DFT results

DD-RSH-CAM predicts that Cs2ZrBr5I in I4mm has a theoretical minimum direct band gap of 4.721 eV. MS1 predicts that Ba4 Bi1 Br1 S1 Te1 in I4̄m2 has a theoretical minimum direct band gap of 0.936 eV. DFT-HSE06 predicts that β-beryllium oxide ((110) in-plane biaxial strain of +2%) has a theoretical minimum direct band gap of 8.692 eV. In the lab, unstrained BeO (wurtzite, P63mc) shows a band gap of 10.6 eV. PBEsol0 gives S2 Te1 Zn3 in P3m1 ((0001) in-plane biaxial strain of -1%) a theoretical minimum direct band gap of 1.804 eV. DD-RSH-CAM gives intermetallic Sr₂Pb in Fm3̄m a theoretical minimum direct band gap of 0.877 eV. PBEsol+D3 gives cinnabar (mercury sulfide) in P3₂21 ((112̄0) in-plane biaxial strain of -1.6%) a theoretical minimum direct band gap of 0.669 eV. In experiments on unstrained HgS (hexagonal, P3121), the band gap is 2.0 eV (300 K). DFT (LDA) gives Al4 S1 Sb4 Zn1 in R3m a theoretical minimum direct band gap of 0.261 eV. GLLB-SC predicts that ordered Ge₀.₅Si₀.₅C in P4̄m2 (at 2.5 GPa) has a theoretical minimum direct band gap of 2.904 eV. DFT-HSE06 predicts that CdV2O6 in Amm2 has a theoretical minimum direct band gap of 3.445 eV. DD-r2SCANH gives wurtzite boron phosphide ((112̄0) in-plane biaxial strain of +2.25%) a theoretical minimum direct band gap of 3.290 eV. In experiments on BP (F-43m), the smallest direct gap is 4.25 eV (film, photo- and electroreflectance). DD-RSH-CAM gives Cd₃SnS₄ (cadmium tin sulfide) in I4̄2m a theoretical minimum direct band gap of 2.668 eV. AK13 gives In2Ga5P3Sb4 in R3m (remark: doubtful: the gap is so narrow that the bands may be crossed or inverted) a theoretical minimum direct band gap of 0.088 eV. DFT-r2SCAN gives ordered Sn₀.₁Ge₀.₃Si₀.₆ in I4̄m2 a theoretical minimum direct band gap of 0.484 eV. RS-DDH predicts that LiO in P42/mnm (at 12 GPa) has a theoretical minimum direct band gap of 7.824 eV. In the lab, LiO (P63/mmc) at ambient pressure shows an optical gap of 3.0 eV (powder, 295 K, UV/Vis diffuse reflectance). LDA (VWN) predicts that Cs2Y2S3Te in P3m1 (-4.5% biaxial strain in the (0001) plane, other dimensions held) has a theoretical minimum direct band gap of 1.077 eV. DFT-r2SCAN gives ordered Cs₀.₅K₀.₅Br in Fm3̄m (constrained to the RbKBr₂ lattice) a theoretical minimum direct band gap of 5.338 eV.